{"compound": "Ni2GaAs", "space_group": "P21/c", "method": "r2SCAN meta-GGA", "volume [Å³/atom]": 13.4}
{"compound": "Ta2GaSi", "space_group": "P63/mmc", "system": "spin polarization neglected", "method": "r2SCAN meta-GGA", "volume [Å³/atom]": 17.4}
{"compound": "Y2N", "space_group": "P-3m1", "method": "r2SCAN meta-GGA", "volume [Å³/atom]": 21.1}
{"compound": "Ba16Co15MnO48", "space_group": "P-1", "method": "r²SCAN+U", "volume [Å³/atom]": 13.4}
{"compound": "rock-salt SnTe", "system": "spin polarization neglected", "method": "HSEsol", "volume [Å³/atom]": 31.0, "measured": "SnTe (Fm-3m): volume = 31.45 Å³/atom (diffraction)"}
{"compound": "NiIrIn", "space_group": "C2/m", "method": "r2SCAN meta-GGA", "volume [Å³/atom]": 14.9}
{"compound": "Cs2Mo3As3", "space_group": "P-6m2", "method": "r2SCAN meta-GGA", "volume [Å³/atom]": 28.4}
{"compound": "Hg7Cd8AuTe8S8", "space_group": "P1", "method": "r²SCAN+rVV10", "volume [Å³/atom]": 29.2}
{"compound": "Rh3Te8", "space_group": "R-3", "method": "r2SCAN meta-GGA", "volume [Å³/atom]": 25.0}
{"compound": "VS2I2", "space_group": "P-1", "method": "r²SCAN+D4", "volume [Å³/atom]": 28.1}
{"compound": "Heusler Pd2MnAl", "space_group": "Fm-3m", "method": "r2SCAN meta-GGA", "volume [Å³/atom]": 14.5}
{"compound": "Zn2GeSiN4", "space_group": "P21", "method": "r²SCAN+rVV10", "volume [Å³/atom]": 10.7}
{"compound": "Ca2Pt2Al", "space_group": "C2/c", "method": "r2SCAN meta-GGA", "volume [Å³/atom]": 21.3}
{"compound": "AgHg2BSe4", "space_group": "Pmn21", "method": "r²SCAN+rVV10", "volume [Å³/atom]": 23.6}
{"compound": "Pd8Pt7NbF48", "space_group": "R-3", "method": "r²SCAN0", "volume [Å³/atom]": 13.3}
{"compound": "In7AlAs8", "space_group": "F-43m", "method": "r²SCAN+rVV10", "volume [Å³/atom]": 27.4}